Simulation summary

[AM05] dimolybdenum trisulfide (P21/m): computed band gap = 0.0 eV
[BEEF-vdW] LiSrBO3 (P21/c): computed band gap = 4.6 eV; vs lab value: LiSrBO3 (P21/c): optical gap 5.81 eV (powder, sol-gel phosphor host, Gd-doped samples studied, diffuse reflectance)
[r²SCAN] zinc monoarsenide (Pbca): energy of formation = -0.2 eV/atom
[GGA-PBE] cadmium telluride: volume = 36 Å³/atom; vs lab value: volume 34.01 Å³/atom (diffraction)
[rev-vdW-DF2] A15 Mo3Ga (Pm-3n): energy of formation = -0.2 eV/atom; vs lab value: formation enthalpy -66.4 kJ/mol (powder, high-temperature direct synthesis calorimetry)
[PBE+D3] L12 Fe3Pt (Pm-3m): net moment = 2.1 μB/atom; vs lab value: saturation moment per atom 2.15 μB
[HSEsol] Cd4As2Br3 (Pa-3): volume = 28 Å³/atom; vs lab value: volume 27.95 Å³/atom (150 K, diffraction)
[r²SCAN0] cubic BAs (F-43m) (remark: without LO-TO splitting): top optical phonon = 729 cm-1; vs lab value: highest zone-centre phonon 698 cm⁻¹ (zinc blende, single crystal, 294 K, Raman spectroscopy)
[OFR2] zirconium trisulfide (P21/m) (remark: without LO-TO splitting): top optical phonon = 516 cm-1; vs lab value: highest zone-centre phonon 527 cm⁻¹ (monoclinic ZrS3 type, Raman spectroscopy)
[r²SCANh] Tl2Cu2SnS4 (Ibam): computed band gap = 1.1 eV; vs lab value: band gap 1.4 eV (powder)
[r²SCAN+rVV10] monoclinic sodium aluminum fluoride: energy of formation = -3.4 eV/atom; vs lab value: formation enthalpy -3297 kJ/mol (cryolite, monoclinic, 298 K)
[BEEF-vdW] filled skutterudite LaOs4Sb12: lattice constant a = 9.479 Å; vs lab value: a = 9.303 Å (filled skutterudite)
[r²SCAN] monoclinic nickel diphosphide: lattice constant a = 6.472 Å, lattice constant b = 5.574 Å, lattice constant c = 5.596 Å, cell angle β = 119.16 degrees; vs lab value: a = 6.374, b = 5.616, c = 5.629 Å (single crystal, 100 K, single-crystal X-ray diffraction, on the paper's own axes)
[r²SCAN+D3] LaFe4Sb12 (Im-3) (remark: in its own antiferromagnetic order): net moment = 0.0 μB/atom
[HSEsol] YNiSi3 (Cmmm): energy of formation = -0.8 eV/atom
[PBE0] ZnAl2O4 spinel (Fd-3m), on the r2SCAN structure: computed band gap = 6.7 eV